| Compound | Symmetry | Case | Theory | Remark | Result | lab value |
|---|---|---|---|---|---|---|
| TiC | P-6m2 | - | PBEsol | without LO-TO splitting | ω_max(Γ) 427 1/cm | - |
| Ti2PtPdSi2 | Pmn21 | - | PBEsol | - | V/N 14.5 Å³/atom | - |
| Sc2SnP | Cmcm | - | HSE06 | - | DOS within ~0.2 eV of EF 0.289 states/eV per atom; Voigt–Reuss–Hill shear modulus 50.46 GPa; Young's modulus (Voigt–Reuss–Hill average) 126.7 GPa; Poisson's ratio (Hill) 0.255; longitudinal wave velocity of the polycrystalline aggregate 5.734 km s⁻¹; polycrystalline shear wave velocity 3.288 km s⁻¹ | - |
| ScTiPt2 | Pmma | - | r²SCAN | - | DOS within ~0.2 eV of EF 0.700 states/eV per atom | - |
| Ga7AlN4P4 | P3m1 | - | r2SCAN-L | - | V/N 15.5 Å³/atom | - |
| CsRbNa2S2 | P4mm | - | PBEsol | - | computed minimum direct band gap 2.474 eV | - |
| LaNiAs | I41md | on the lattice of LaPtAs | r²SCAN | - | lowest ω_opt(Γ) (< 0 if imaginary) 62.29 1/cm | - |
| half-Heusler TiPtSn | - | - | r²SCAN | - | V/N 19.8 Å³/atom | volume 19.48 Å³/atom (diffraction) |
| CsRbAgSb | Ama2 | +3% biaxial strain in the (001) plane, other dimensions held | LDA | - | computed Eg 0.82 eV | - |
| MnRh | Pm-3m | +0.8% biaxial strain in the (110) plane | r²SCAN | - | computed Eg 0.00 eV | - |
| Cs2Cd2SSe2 | C2/m | -1% biaxial strain in the (100) plane | SevenNet-0+D3(BJ) (machine-learned potential) | - | E(ε) − E(0) 0.709 meV per atom; average in-plane stress (tensile positive) -0.345 GPa | - |
| Sc2IrAg | P4/mmm | - | MACE-MPA-0 (machine-learned potential) | - | stiffness matrix element C44 54.37 GPa; Poisson's ratio (Hill) 0.324; longitudinal wave velocity of the polycrystalline aggregate 4.282 km s⁻¹; polycrystalline shear wave velocity 2.183 km s⁻¹; Debye characteristic temperature from elastic data 275.2 K | - |
| EuAg2Zn2 | I4/mmm | on the lattice of CaAg2Zn2 | HSE06 | - | magnetic moment 1.51 Bohr magnetons per atom | - |
| Ir2CdAl | P4/mmm | - | PBEsol | - | V/N 14.8 Å³/atom | - |
| Ga2AlP2As | Cm | +0.8% uniaxial strain along [100] | PBEsol | doubtful | direction-averaged optical dielectric constant 10.57; zero-frequency electronic refractive index (directional average) 3.251 | - |
| Ti3C2As | P63/mmc | - | r2SCAN+D3(BJ) | - | DOS within ~0.4 eV of EF 0.414 states/eV per atom | - |
| Sn5GeSi4C2 | Cm | -1% biaxial strain in the (001) plane | PBEsol | - | lowest ω_opt(Γ) (< 0 if imaginary) 52.51 1/cm | - |
| MgCuO2 | Cmme | - | SevenNet-0 (machine-learned potential) | - | V/N 9.8 Å³/atom | - |
| RuAgZnSn | F-43m | on the lattice of RuRhZnSn | MACE-MPA-0 (machine-learned potential) | - | lowest ω_opt(Γ) (< 0 if imaginary) 141.6 1/cm | - |
| HgTl2SnI4 | C2/m | - | r2SCAN+SOC | - | CBM effective mass 0.31 m0 | - |
| BaO4Br2 | Ccce | - | PBEsol | - | E_f -0.90 eV/atom | - |
| ordered W0.5Mo0.5C | P-6 | - | PBEsol | - | DOS within ~0.4 eV of EF 0.218 states/eV per atom | - |
| PdO2F | C2221 | - | HISS | - | V/N 11.5 Å³/atom | - |
| Sc3HfTa2P6 | C2/m | - | HSE06 | - | DOS within ~0.4 eV of EF 0.280 states/eV per atom | - |